ilmenite-type NaMnCl$_{3}$ | DD-RSH-CAM | net magnetic moment μ: 1.00 μB per atom
ordered In$_{0.75}$Ga$_{0.25}$P$_{0.75}$As$_{0.25}$ (Amm2, no. 38), neutral phosphorus vacancy defect (next to 4 In), 32-atom supercell, elemental reference states | HSE06 (remark: doubtful: it includes the strain energy of another functional's geometry) | ΔE$_{f}$: 2.71 eV
CsCuZnSe$_{2}$ (Cmme, no. 67) | HSE06 | calculated largest energy gap near the Fermi level: 3.016 eV | calculated occupied-unoccupied gap: 3.016 eV
HgMgTe2 (R3m) | LAK | calculated largest energy gap near the Fermi level: 0.623 eV | calculated occupied-unoccupied gap: 0.623 eV
MgTi$_{2}$C (R3m, no. 160), (11-20) face, t$_{film}$ = 9.2 Å | PBEsol | E$_{surf}$: 2.19 J/m2
TaVB4 (P6/mmm), (11-20) surface, 6.1 Å film | r2SCAN+D3(BJ)-ATM+SOC | E$_{surf}$: 3.11 J/m2
Fe3Ge (Pm-3m) | AM05 | average DOS within approximately ±0.4 eV of the Fermi level: 0.970 states/eV per atom | spin polarisation of the electronic states near the Fermi level: -56.52 % | maximum atom-resolved spin moment: 2.103 Bohr magnetons [experimental value: ordered moment 2.2 μB (for Fe, magnetization and Mossbauer spectroscopy)]
Co$_{2}$AlSi$_{2}$ (P-3m1, no. 164), molybdenum substituting for cobalt, 5.56% Mo doping | r2SCAN | a-axis lattice constant: 3.919 Å | c-axis length: 4.618 Å | average nearest-neighbor distance at the 11-coordinate dopant site: 2.581 Å | volume change per atom: 2.065 %